Computed values

As4Te5 (space group P2_1/m), at a pressure of 0.5 GPa
functional: HSE06+D3
computed lowest direct band-gap energy E_dir: 1.422 eV

Mg2NiO4 (space group Cmmm)
functional: HSE
computed lowest direct band-gap energy E_dir: 3.237 eV
directionally averaged hole effective mass (harmonic mean): 2.206 m_e

Hg2Zn5S5Se2 (space group R3m), -0.8% biaxial strain in the (0001) plane
functional: r²SCAN
computed lowest direct band-gap energy E_dir: 1.059 eV

F (space group I4/m)
functional: HSE06+D3
computed lowest direct band-gap energy E_dir: 6.667 eV

AgNaAl2Te4 (space group I-4), lattice fixed to that of AgCuAl2Te4
functional: r²SCAN
computed lowest direct band-gap energy E_dir: 2.597 eV

MgZnSe2 (space group R3m), +2.4% biaxial strain in the (10-10) plane
functional: HSE
computed lowest direct band-gap energy E_dir: 2.437 eV
directionally averaged hole effective mass (harmonic mean): 0.414 m_e
strain energy per atom: 8.067 meV per atom
average in-plane normal stress (+ tensile, − compressive): 2.146 GPa

LaLuO3 (space group P3m1), +0.8% isotropic strain within the (11-20) plane
functional: mBJ
computed lowest direct band-gap energy E_dir: 4.878 eV
experiment: unstrained LaLuO3 (perovskite, Pnma): optical gap 5.6 eV

C6H6N2O2Te (space group P-1), -1% isotropic strain within the (001) plane
functional: HSE06+D3(BJ)
computed lowest direct band-gap energy E_dir: 3.019 eV
directionally averaged hole effective mass (harmonic mean): 2.071 m_e

Ba2SrWS6 (space group C2/m)
functional: r²SCAN
computed lowest direct band-gap energy E_dir: 0.649 eV

Ag2SiS3 (space group P2_1/c), +3% [010] uniaxial strain
functional: LAK
computed lowest direct band-gap energy E_dir: 2.326 eV

CdP2 (space group Pna2_1)
functional: vdW-DF-cx
computed lowest direct band-gap energy E_dir: 1.733 eV
experiment: CdP2 (P43212): band gap 2.02 eV (single crystal, 293 K)

LiTePSe (space group R3m)
functional: HSE
computed lowest direct band-gap energy E_dir: 0.364 eV
directionally averaged hole effective mass (harmonic mean): 0.065 m_e

matlockite-type PbFBr
functional: LAK
computed lowest direct band-gap energy E_dir: 3.140 eV

MgPbSnTe3 (space group P3m1), +1.5% uniaxial strain along [0001]
functional: HSE
computed lowest direct band-gap energy E_dir: 0.981 eV
strain energy per atom: 1.044 meV per atom
uniaxial stress (tension positive): 0.734 GPa

BaSc2Te4O12 (space group P-1)
functional: sX-LDA
computed lowest direct band-gap energy E_dir: 4.607 eV
median energy of optical transitions: 8.514 eV

CdHgZnS3 (space group P3m1)
functional: GW (G0W0 from PBEsol)
computed lowest direct band-gap energy E_dir: 1.034 eV

CdGaAlSe2TeS (space group P1), lattice fixed to that of MgGaAlSe2TeS
functional: HSE
computed lowest direct band-gap energy E_dir: 2.438 eV

C7H3F2As (space group P2_1/m)
functional: HSE06+D3
computed lowest direct band-gap energy E_dir: 3.364 eV

C16H11IO (space group P1)
functional: GW (G0W0 from r2SCAN)
computed lowest direct band-gap energy E_dir: 4.101 eV

BaMgAg2V2O8 (space group P-3)
functional: LAK
computed lowest direct band-gap energy E_dir: 3.485 eV

Sc3InO6 (space group R3)
functional: evGW0@r2SCAN
computed lowest direct band-gap energy E_dir: 5.984 eV
median energy of optical transitions: 9.851 eV

C10H6S2 (space group P-1), on the lattice of C10H6Se2
functional: HSE06+D3
computed lowest direct band-gap energy E_dir: 3.429 eV

CClAs (space group I4mm)
functional: DD-RSH-CAM
computed lowest direct band-gap energy E_dir: 6.145 eV

CsClF6 (space group R-3m)
functional: SCAN0
computed lowest direct band-gap energy E_dir: 5.591 eV
median energy of optical transitions: 9.320 eV